Simulation summary

rev-vdW-DF2 run on Ca2HgBr6 in #148 finished: volume = 31.4 Å³/atom
DFT (r2SCAN) run on Ba2OsH6 in #225 finished: volume = 14.5 Å³/atom
DFT (PBE) run on cubic zirconium carbide finished: volume = 13.1 Å³/atom [measured: volume 12.98 Å³/atom (298 K, diffraction)]
DFT (r2SCAN) run on Na3AgS2 in #72 finished: volume = 23.0 Å³/atom [measured: volume 23.06 Å³/atom (diffraction)]
DFT (r2SCAN) run on CuW3S4 in #2, spin-restricted finished: volume = 17.1 Å³/atom
r2SCAN+rVV10 run on ZrTiN2Br2 in P2/c finished: volume = 19.9 Å³/atom
DFT (r2SCAN) run on lithium hydroxide in #77 finished: volume = 8.1 Å³/atom [measured: LiOH (P4/nmm): volume 9.08 Å³/atom (diffraction)]
r2SCAN+rVV10 run on SrPtAl in #129 finished: volume = 23.1 Å³/atom
DFT (r2SCAN) run on RbAcMo2O8 in C2/m finished: volume = 17.8 Å³/atom
DFT (PBEsol) run on TiMoRu2P2 in #11 finished: volume = 13.4 Å³/atom
DFT (r2SCAN) run on CaAcSi2 in #59 finished: volume = 26.4 Å³/atom
r2SCAN+D4 run on CuScTe2 in #122 finished: volume = 30.0 Å³/atom